Computed values

MACE-MPA-0 (machine-learned potential) gives the lithium hafnium tungsten oxide Li₂HfWO₆ (C2) an average volume per atom of 13 A^3/atom.

r²SCAN predicts that the (101) surface plane of Zr₂Rh intermetallic (I4/mcm) (t_film = 8.4 Å) has a mean NN distance of 2.657 angstrom, a slab thickness between the outermost nuclei of 6.941 angstrom and a shortest interatomic distance of 2.608 angstrom.

PBE gives a (112̄0)-oriented NbMoCN surface (P3m1) (t_film = 8.8 Å) a mean NN distance of 2.106 angstrom, a slab thickness between the outermost nuclei of 7.154 angstrom and a shortest interatomic distance of 2.026 angstrom.

LAK predicts that Sn₃Ge₄Si₂C (Cm) (remark: doubtful: it includes the strain energy of another functional's geometry) has a mixing energy relative to Sn₃Ge₄Si₃ and Sn₃Ge₄C₃ in the Cm structure of 26.77 meV per atom.

optB88-vdW gives InGaPSb (Cm) a density of states within about 0.4 eV of the Fermi energy of 0.073 states/eV per atom.

RPBE predicts that a (110)-oriented chalcopyrite copper gallium diselenide surface (t_film = 6.0 Å) has an ionization energy of 5.3 eV.

r²SCAN gives Ba2GeSe2TeS (Pm) an average Te nearest-neighbor distance of 2.568 angstrom and an average S nearest-neighbor distance of 2.223 angstrom.

PBE0@PBE predicts that a (100)-oriented ordered Ge₀.₅Si₀.₅O₂ surface (Cmmm) (t_film = 9.2 Å) has a calculated lowest direct bandgap of 5.414 eV.

PBE+D3(BJ) gives WMo₂S₄Se₂ (Cm) a mean spacing of neighbouring layers of 6.144 angstrom.

AM05 gives a (010)-oriented ordered Mg₀.₂₅Zn₀.₇₅O surface (Amm2) (t_film = 11.7 Å) an ionization energy of 5.3 eV.

LDA gives the lithium niobium osmium oxide Li₂NbOsO₆ (R3̄) a magnetic moment of 0.0 Bohr magnetons per atom.

MACE-MPA-0 (machine-learned potential) predicts that a neutral S-on-Cu antisite (10-fold site) in KCu3S2 (C2/m) (36-atom cell, from the pure elements) has a formation enthalpy of 0.9 eV.

SCAN gives MgGeO₃ (magnesium metagermanate) (Cm) a calculated energy band gap of 0.6 eV. As measured, MgGeO3 (Pbca) has an optical gap of 5.68 eV (polycrystal, 295 K, diffuse reflectance).

PBE gives the (100) surface plane of palladium platinum sulfide PdPtS₂ (P2/m) (t_film = 9.2 Å) a conduction band minimum below the vacuum level of 5.2 eV.

PBE gives a (100)-oriented ordered W₀.₅Mo₀.₅Si₂ surface (C2/m) (t_film = 8.1 Å) a specific surface energy of 2.3 J m⁻².

PBEsol predicts that ordered InAs₀.₅P₀.₅ (P4̄m2) has a lattice constant a of 4.232 angstrom and a c-axis length of 17.94 angstrom.